Simulation summary

| Crystal | Symmetry | Theory | Result | lab value |
|---|---|---|---|---|
| GaMn5Si | P4/nmm | DFT-r2SCAN | B_0 104 GPa | - |
| MgScReN4 | Pnma | DFT-r2SCAN | shear modulus μ 69 GPa; Young's modulus of elasticity 178 GPa | - |
| O64RuSn7Zr24 | P-43m | DFT-r2SCAN | computed bandgap 2.16 eV | - |
| Mo2N | P4/nmm | revTPSS | volume 11.8 Å^3/atom | Mo2N (I41/amd): volume 11.76 Å³/atom (diffraction) |